Calculated properties

HSE06 hybrid DFT predicts that Ge6SSe3Te2 in C2/m, #12 has a calculated Eg of 0.2 eV.

DFT (PBEsol) predicts that In5AuNi2Pd2 in Pm, #6 (-2% biaxial strain in the (001) plane) (remark: doubtful) has an average DOS within approximately ±0.2 eV of the Fermi level of 0.413 states/eV per atom and a strain energy per atom of 6.739 meV per atom.

r2SCAN meta-GGA predicts that TaFeCaSrO6 in F-43m, #216 has a calculated Eg of 0.9 eV.

HSE06@PBE gives Al2S3 in Cc (on the lattice of Ga2S3) a calculated Eg of 4.0 eV. Experimentally, unstrained Al2S3 (α, P61) has a band gap of 4.1 eV (300 K).

PBE+D4 predicts that AgAl4 in I4/mmm has a volume per atom of 16 Å^3/atom.

r2SCAN meta-GGA gives Al2YSi2 in P-3m1, #164 a theoretical density of 3.307 g/cm3, a mean nearest-neighbor separation of 2.590 Å, a unit-cell parameter a of 4.180 Å, a unit-cell parameter c of 6.604 Å and a ⟨dNN⟩ (Y site, 6-fold coordination) of 2.969 Å. Experiment gives it a = 4.195, c = 6.581 Å (diffraction).

BLYP gives C54 titanium disilicide in Fddd, #70 a volume per atom of 15 Å^3/atom. When it is measured, the volume is 14.14 Å³/atom (diffraction).

DFT (PBE) predicts that ScPO4 (scandium phosphate) in I-4, #82 (+0.8% biaxial strain in the (001) plane) has an out-of-plane strain normal to (001) of -1.263 %.

HSE06@PBE gives ordered GaSe0.5S0.5 in P63mc, #186 (-0.75% biaxial strain in the (0001) plane) a calculated Eg of 2.0 eV.

PBE+D3(BJ) gives MoWN2Br2 in P-6m2, #187 a unit-cell parameter a of 3.033 Å, a unit-cell parameter c of 10.91 Å, a theoretical density of 8.934 g/cm3, a mean nearest-neighbor separation of 2.356 Å, a d_min(N–first shell) of 2.082 Å and a maximum distance from N to its first-shell neighbors of 2.252 Å.

DFT (PBEsol) gives a sheet of TiSnS2Se2 (on the lattice of TiReS2Se2) (remark: doubtful) a workfunction of 5.3 eV.

DFT (PBEsol) predicts that wurtzite InP in P63mc has a compression modulus of 67 GPa. As measured, InP (zincblende, F-43m) has a bulk modulus of 71.1 GPa (ultrasonic).